Calculated properties

compound	space group	system	method	remark	electron affinity [eV]	experiment
ordered InTe$_{0.5}$Se$_{0.5}$	Cm, No. 8	2D sheet, 2 layers	optB88-vdW	doubtful	4.44	-
M'-type YTaO$_{4}$	-	(010) facet, 16.3 Å film	HSE06@PBE	-	2.81	-
In$_{2}$NP	P3m1, No. 156	(11$\bar{2}$0) facet, 3.9 Å film	LDA	-	4.16	-
2H-AlP	-	(11$\bar{2}$0) facet, 9.7 Å film	r2SCAN	-	3.75	-
4H-SiC	P6$_{3}$mc, No. 186	(10$\bar{1}$0) facet, 8.0 Å film, hydrogen-capped	PBEsol	-	2.37	-
ordered InAs$_{0.6}$Sb$_{0.4}$	I$\bar{4}$m2, No. 119	(100) facet, 8.9 Å film	PBEsol	-	4.02	-
BeSnAs$_{2}$	R3m, No. 160	(11$\bar{2}$0) facet, 3.9 Å film	LDA	-	4.65	-
2H-MoTe2	P63/mmc	sheet, 2 layers	rev-vdW-DF2	-	4.09	MoTe2 (P63/mmc): electron affinity = 4.14 eV (film, 5.6 nm, UPS valence edge combined with the Tauc gap)
LiCuClBr	P3m1	(11-20) surface, 7.8 Å film	r²SCAN+D3(BJ)	-	2.57	-
InGaAlAs$_{3}$	P3m1, No. 156	(11$\bar{2}$0) facet, 6.2 Å film	HSE06	-	4.51	-
GaInAsBi	R3m, No. 160	(11$\bar{2}$0) facet, 8.9 Å film	WC	-	4.00	-
GeWTe$_{3}$	-	2D sheet	revPBE	-	4.07	-
HfGeO$_{4}$	Cmmm, No. 65	(100) facet, 9.8 Å film	optB88-vdW	-	7.50	-
Sr$_{2}$TiSnO$_{6}$	I4/m, No. 87	(100) facet, 5.6 Å film	HSEsol	-	2.00	-
wurtzite InN	-	(10$\bar{1}$0) facet, 6.2 Å film	PBE	-	4.56	InN (P63mc): electron affinity = 5.8 eV (approximate)
tetragonal SnF$_{2}$	-	(101) facet, 8.6 Å film	HSE06	-	2.08	-
PNbS$_{4}$	I$\bar{4}$, No. 82	(100) facet, 5.6 Å film	HSE06	doubtful: the cells may differ in a second way, such as a distortion that only some of them made, so their differences needn't come from the stated change	4.61	-
Al$_{2}$CO	P$\bar{6}$m2, No. 187	(11$\bar{2}$0) facet, 8.6 Å film	r2SCAN	-	2.52	-
AlBN$_{2}$	P3m1, No. 156	(11$\bar{2}$0) facet, 8.6 Å film	r²SCAN+rVV10	-	2.21	-
B$_{2}$O$_{3}$	R$\bar{3}$c, No. 167	2D sheet, 1 layer	HSE06@PBE	-	1.07	-
wurtzite SiGe	P63mc	(10-10) surface, 13.6 Å film, hydrogen-capped	HSE06@PBE	doubtful: the k-mesh, or the interpolation on it, may be too coarse	3.31	-
Ge$_{2}$BiSbTe$_{5}$	Cm, No. 8	(010) facet, 6.2 Å film	PBEsol	-	3.70	-
cubic Ag2O	Pn-3m	(111) surface, 5.4 Å film	LDA	-	5.09	-
SnSiGe2	Pmn21	(100) surface, 6.2 Å film, hydrogen-capped	PBE	-	3.32	-
Mg$_{3}$P$_{2}$	P$\bar{3}$m1, No. 164	(11$\bar{2}$0) facet, 8.3 Å film	LAK	-	3.00	-
Pb$_{3}$Sn$_{2}$S$_{4}$Se	R3m, No. 160	(11$\bar{2}$0) facet, 6.4 Å film	WC	-	3.81	-
Sb$_{2}$S$_{3}$	C2/m, No. 12	2D sheet, 1 layer	r²SCAN+D3(BJ)	-	4.70	-
Hg3AsSe3SI	P63mc	sheet, 3 layers	PBE+D3(BJ)	doubtful	4.05	-
rutile SnO2	P42/mnm	(001) surface, 9.7 Å film	revPBE+D3(BJ)	-	6.16	SnO2 (P42/mnm): electron affinity = 4.8 eV
LiScS$_{2}$	R$\bar{3}$m, No. 166	(11$\bar{2}$0) facet, 5.5 Å film	optB88-vdW	-	3.93	-
rock-salt SrTe	Fm$\bar{3}$m, No. 225	(110) facet, 11.7 Å film	HSEsol	-	2.49	SrTe (Fm-3m): electron affinity = 2.4 eV (temperature dependence of conductivity and thermionic emission)
ordered Cd$_{0.8}$Hg$_{0.2}$Te	Imm2, No. 44	(100) facet, 7.0 Å film	PBE	-	3.94	-